Computed values

In experiments on NaFeSe2O8 (C2/m), the volume is 13.34 Å³/atom (diffraction). According to PBE+U, NaFeSe2O8 in C2/m has a volume of 14.3 Å³/atom.

At the PBE+U level, rhombohedral NiZrO₃ in R-3, rhombohedral shows a largest spin moment on one atom of 1.790 μB.

At the PBE+D3(BJ) level, ZrSnSe4 in P2/m (-1.5% biaxial strain in the (100) plane) shows a longest distance from Se to its first shell of neighbours of 2.786 Å and a strain normal to the (100) plane of 1.478 %.

At the DFT (PBE) level, cubic Cr₈Mn₁₅B₆ in Fm-3m, cubic shows a calculated gap between filled and empty bands at the mesh's k-points, which can be wider than the band gap (0 if under 0.1 eV) of 0.00 eV.

According to SevenNet-l3i5+D3(BJ) (machine-learned potential), tetragonal Ba₂SnTiO₆ in P4/mmm, tetragonal (P4/mmm starting geometry) has a volume of 13.6 Å³/atom.

According to DFT (r2SCAN), tetragonal HfNi₁₂Ga₃ in P4/mmm, tetragonal (+2% (001) biaxial strain) (remark: doubtful) has a density of states within about 0.4 eV of the Fermi level of 0.625 states/eV per atom, a spin polarisation near the Fermi level of -43.82 %, an energy relative to the unstrained cell of 7.026 meV/atom and a mean in-plane stress, positive in tension of 4.340 GPa.

According to SCAN, rhombohedral ordered K₀.₅Li₀.₅NbO₃ in R3m, rhombohedral (-1.6% (0001) biaxial strain) has an energy relative to the unstrained cell of 3.702 meV/atom and a mean in-plane stress, positive in tension of -2.276 GPa.

At the DFT (PBE) level, Ba2Ni5Ge4 in C2/m shows a formation energy of -0.46 eV/atom.